DFT results

PET-MAD-S 1.6 (machine-learned potential) run on HfTi₄N₅ [I4/mmm], +1.5% [110] uniaxial strain finished: volume = 10.2 Å^3/atom
DFT (LDA) run on Y₄AsP₂Se [P2/m] finished: ΔHf = -1.85 eV per atom
SevenNet-0 (machine-learned potential) run on Ba₂AuO₂Br [R3̄m] (remark: without LO-TO splitting) finished: highest phonon wavenumber at q = 0 (without LO–TO splitting) = 550 cm⁻¹
BEEF-vdW run on Rh₇Al [Fm3̄m], biaxially strained by -1.5% in the (001) plane finished: DOS within ~0.2 eV of EF = 1.071 states/eV per atom, strain-induced change in total energy = 7.631 meV/atom, mean in-plane stress (negative in compression) = -5.624 GPa
DFT (r2SCAN) run on Ti₂W₂Co₂NiPt [Cmmm], biaxially strained by -0.5% in the (001) plane finished: cell length a = 7.304 Å, lattice constant b = 7.514 Å, unit cell dimension c = 3.919 Å, D_calc = 12.90 g/cm3, mean nearest-neighbour distance = 2.571 Å, smallest first-neighbour distance of platinum = 2.620 Å
hybrid DFT (HSE06) run on Sr₂LuAsO₆ [C2/m] finished: calculated minimum direct energy gap = 5.519 eV
TPSS run on L10 AuCu, -0.8% [110] uniaxial strain finished: volume = 14.5 Å^3/atom [measured: unstrained AuCu (P4/mmm): volume = 14.39 Å³/atom (diffraction)]
PBEsol+DMFT run on La₃Fe₂N₆ [I4/mmm], at the lattice parameters of La₃V₂N₆ finished: largest long-lived d-shell local moment in the paramagnetic state = 2.738 Bohr magnetons, highest instantaneous on-site magnetic moment of the d electrons = 3.055 Bohr magnetons
DFT-PBEsol run on Hg4SrAs2 [R-3m] finished: DOS within ~0.2 eV of EF = 0.298 states/eV per atom
mBEEF run on CsKLiSb [P21/m] finished: volume = 38.9 Å^3/atom
hybrid DFT (HSE06) run on Y₂CoCrO₆ [R3̄] finished: ΔHf = -2.77 eV per atom
rigid-ion Morse (force field) run on BaCu₂O₂ [I4₁/amd], +3% [001] uniaxial strain (remark: doubtful: it relaxed to a cell whose proportions differ from the given one's by over 8%) finished: volume = 16.2 Å^3/atom [measured: unstrained BaCu2O2 (I41/amd): volume = 16.48 Å³/atom (diffraction)]
DFT (r2SCAN) run on Ni₃Cu₃Sn₂ [Pmmm] finished: volume = 13.2 Å^3/atom
rVV10 run on Si₂HCl₅ [P2₁/c], under 1 GPa (remark: without LO-TO splitting) finished: highest phonon wavenumber at q = 0 (without LO–TO splitting) = 2225 cm⁻¹
hybrid DFT (HSE06) run on MoMnTe4 [P-3m1] finished: total magnetic moment per atom = 0.55 μB/atom
r2SCAN+rVV10 run on GeClBr [C2/m] finished: volume = 28.7 Å^3/atom
optB88-vdW run on HfRh₄Ag₂Si [P4/mmm] finished: ΔHf = -0.37 eV per atom
GAM run on CsNa₂OCl [P4/mbm] finished: electron effective mass = 0.38 m_e
AK13 run on MgLi₂SiS₂Se₂ [Pm], ordered Pm structure with 58% unlike-atom pairs (remark: doubtful) finished: electron effective mass = 0.91 m_e
DFT-PBEsol run on Mg₄HgSe₅ [R3̄m], at the lattice parameters of Mg₄HgS₅ finished: calculated minimum direct energy gap = 0.863 eV
vdW-DF-cx run on ScGe₃O₆H₃ [R3m] (remark: doubtful) finished: hole effective mass (harmonic mean over directions) = 3.917 m_e
hybrid DFT (HSE06) run on cubic LaTiO₃, under 16 GPa finished: calculated VBM–CBM gap = 0.00 eV [measured: LaTiO3 (phase not stated) at ambient pressure: band gap = 0.2 eV (Mott insulating phase, approximate)]
CHGNet 0.3.0+D3(BJ) (machine-learned potential) run on La₄PtO₈ [Cmmm] (remark: without LO-TO splitting) finished: highest phonon wavenumber at q = 0 (without LO–TO splitting) = 645 cm⁻¹
r2SCAN+D3(BJ) run on AlGaPbBr₆ [R3], -0.5% [112̄0] uniaxial strain (remark: doubtful) finished: electron effective mass = 2.04 m_e
hybrid DFT (HSE06) run on Sr2AlNbO6 [Fm-3m], -1.5% biaxial strain in the (001) plane finished: D_calc = 5.640 g/cm3, mean nearest-neighbour distance = 2.064 Å, smallest first-neighbour distance of oxygen = 1.875 Å, maximum first-shell bond length around oxygen = 1.983 Å, (001) out-of-plane strain = 1.205 %
hybrid DFT (HSE06) run on NbNiPt [Pma2] finished: total magnetic moment per atom = 0.43 μB/atom
DFT-PBEsol run on VNbTiRu₃ [P4mm] finished: ΔHf = -0.39 eV per atom
GW (G0W0 from HSE06) run on InAlO₃ [R3c], biaxially strained by -1% in the (101̄0) plane finished: calculated VBM–CBM gap = 4.85 eV
vdW-DF run on InGaB₂N₄ [P3m1] finished: hole effective mass (harmonic mean over directions) = 0.539 m_e
DFT (r2SCAN) run on Sc5Sb4O [Immm] finished: DOS within ~0.2 eV of EF = 0.335 states/eV per atom
DFT (r2SCAN) run on Mo₃AsP₂ [R32], ordered R32 structure with 42% unlike-atom pairs finished: volume = 15.0 Å^3/atom
MACE-MPA-0 (machine-learned potential) run on Ni₅CoPd₃Pt [Pmm2] finished: K0 = 191 GPa